Compound  Symmetry  Case  Theory  Remark  Result  experiment
Tl<sub>3</sub>TeBr  C2/m  biaxial ε<sub>∥</sub> = -3%, (100) plane  WC  -  calculated band gap 0.4 eV  -
PbB<sub>2</sub>Se<sub>3</sub>S  C2  -  SCAN  doubtful  mean electron effective mass 0.80 m_e  -
AlRhTiMg  F-43m  -  TPSSh  -  calculated band gap 1.1 eV  -
rhombohedral InSe  -  at p = 2 GPa  rev-vdW-DF2  -  lowest optical phonon at the zone centre (negative if imaginary) 39.47 cm⁻¹; mean lattice thermal conductivity at 300 K 6.193 W/(m K); lattice thermal conductivity across the c axis at 300 K 7.820 W/(m K); lattice thermal conductivity along the c axis at 300 K 2.939 W/(m K); mean lattice thermal conductivity at 300 K with a single isotope of each element 6.298 W/(m K)  InSe (R3m) at ambient pressure: thermal conductivity = 0.76 W/(m K) (along c, 295 K, time-domain thermoreflectance); InSe (γ, R3m) at ambient pressure: thermal conductivity = 8.5 W/(m K) (in the basal plane)
ZrSi2-type HfSi<sub>2</sub>  -  -  vdW-DF3-opt1  -  volume 16 Å³/atom  volume = 16.23 Å³/atom (diffraction)
AlMoV<sub>4</sub>  P4/mmm  -  MACE-MPA-0 (machine-learned potential)  -  bulk modulus 178 GPa  -
CsRbS  F-43m  -  PET-MAD-S 1.6 (machine-learned potential)  without LO-TO splitting  highest zone-center phonon frequency 138 cm-1  -
V<sub>2</sub>HfC<sub>3</sub>  P-3m1  -  HISS+SOC  -  calculated band gap 0.0 eV  -
FeInLa<sub>2</sub>O<sub>6</sub>  R-3  -  CAM-B3LYP  not the ground state  calculated band gap 6.5 eV  -
Au2InAlS2Se2  C2  -1% biaxial strain in the (010) plane  DFT (r2SCAN)  -  volume 25 Å³/atom  -
ZnCaGeS<sub>4</sub>  I-4  -  DFT-PBEsol  -  hole mass (harmonic mean over directions) 0.914 m_e; shear modulus (Hill average) 21.07 GPa; Young's modulus (Hill average) 53.58 GPa; elastic constant C11 75.08 GPa; elastic constant C12 21.49 GPa  -
Al<sub>2</sub>GaP<sub>3</sub>  P3m1  biaxial ε<sub>∥</sub> = -2.4%, (0001) plane  DFT-PBEsol  -  energy relative to the unstrained cell 14.68 meV/atom; mean in-plane stress, positive in tension -4.895 GPa  -
Zn<sub>3</sub>CdSe<sub>3</sub>Te  Cm  -  TASK  -  calculated smallest direct gap 1.698 eV  -
PtMg<sub>2</sub>O<sub>4</sub>  Pbam  -  DFT-PBEsol  -  static dielectric constant 11  -
Al<sub>2</sub>InBN<sub>4</sub>  P-42m  biaxial ε<sub>∥</sub> = +3%, (001) plane  WC  -  calculated band gap 1.7 eV  -
In2SiGeO7  P21  -  r2SCAN+D3(BJ)  -  mean electron effective mass 0.32 m_e  -